At the PET-OMat-S+D3(BJ) (machine-learned potential) level, CdS (P63mc) shows a V/N of 25.2 Å³ per atom. In the lab, CdS (F-43m) shows a volume of 24.81 Å³/atom (diffraction). At the PET-OMat-S (machine-learned potential) level, PNbSe4 (Cmmm, orthorhombic) shows a V/N of 23.8 Å³ per atom. According to MACE-MPA-0 (machine-learned potential), Ru3Ni5Ge2Si2 (P3m1, trigonal) (-0.8% (0001) biaxial strain) has a V/N of 12.1 Å³ per atom. According to PET-OMAD-S+D3(BJ) (machine-learned potential), cubic perovskite CsCaF3 (+2% (001) biaxial strain) has a V/N of 18.2 Å³ per atom. At the PBE level, Bi2FeAlO6 (P4/mmm, tetragonal) shows a V/N of 11.0 Å³ per atom. At the SevenNet-l3i5 (machine-learned potential) level, DyFeCo4 (P-6m2, hexagonal) shows a V/N of 13.9 Å³ per atom. According to LDA, 3R-MoSSe (R3m, rhombohedral) has a V/N of 18.0 Å³ per atom. At the PBEsol level, YInAlN3 (Imm2, orthorhombic) (at 16 GPa) shows a V/N of 11.0 Å³ per atom. According to GFN1-xTB (tight binding), Bi2Se3 (Pnma) (-1.5% biaxial strain in the (010) plane) has a V/N of 24.8 Å³ per atom. When unstrained Bi2Se3 (Pnma) is measured, the volume is 28.11 Å³/atom (diffraction). According to LDA+U, ordered K0.5Cs0.5Cl0.5I0.5 (P4/mmm, tetragonal) has a V/N of 42.3 Å³ per atom. At the r2SCAN+rVV10 level, B2 TiRh shows a V/N of 14.7 Å³ per atom. In the lab, TiRh (P4/mmm) shows a volume of 14.95 Å³/atom (diffraction). According to PBE, InGaAlN3 (P3m1) has a V/N of 12.8 Å³ per atom.